Computed values

Within r2SCAN+rVV10, InTe (Pm-3m) is found to have a magnetic moment of 0.00 μB per atom.
Within r²SCAN, tetragonal Ga7Sr2Ge (P-4m2) is found to have a magnetic moment of 0.00 μB per atom.
hexagonal GaNbScC (P-6m2) was studied in r²SCAN, where its magnetic moment equals 0.00 μB per atom.
Within GGA-PBEsol, monoclinic Ba4SI3 (P2/c) is found to have a magnetic moment of 0.00 μB per atom.
Ca2FeMoO6 (P21/c) was studied in r²SCAN, where its magnetic moment equals 0.40 μB per atom. When it is measured, the net moment is 0.36 μB/atom (give or take 0.1, with Fe on 4% of the Mo sites, at 5 K, by SQUID magnetometry, on a polycrystal).
orthorhombic VPaO5 (Pma2) was studied in r2SCAN+U, where its magnetic moment equals 0.00 μB per atom.
orthorhombic Sn2Sr5As6 (Pbam) was studied in r2SCAN+rVV10, where its magnetic moment equals 0.00 μB per atom.
monoclinic BaN3Cl (P21/m) was studied in r²SCAN, where its magnetic moment equals 0.00 μB per atom.
cubic AgNi3N (Pm-3m) was studied in r²SCAN, where its magnetic moment equals 0.25 μB per atom.
orthorhombic Y2Ge (Cmcm) was studied in r²SCAN, where its magnetic moment equals 0.00 μB per atom.
rhombohedral Ho4BS3 (R-3m) was studied in LDA (remark: 4f moments left out; the magnetic order is undecided), where its magnetic moment equals 0.03 μB per atom.
Zr2Se2S (R-3m) was studied in r2SCAN+rVV10, where its magnetic moment equals 0.00 μB per atom.